Computed values

At the r2SCAN+U+rVV10 level, monoclinic MnFeCl₆ in C2/m shows a hull distance of 52 meV atom⁻¹ and a mass per unit volume of 3.00 g/cm³.
At the r2SCAN+U level, clinopyroxene CoGeO₃ (remark: One compound that might be among its lowest competing phases, Co29Ge13O56 (from the Materials Project, space group R3, with 98 atoms in its primitive cell), went uncalculated, so the energy above the hull may be too low) shows a hull distance of 12 meV atom⁻¹.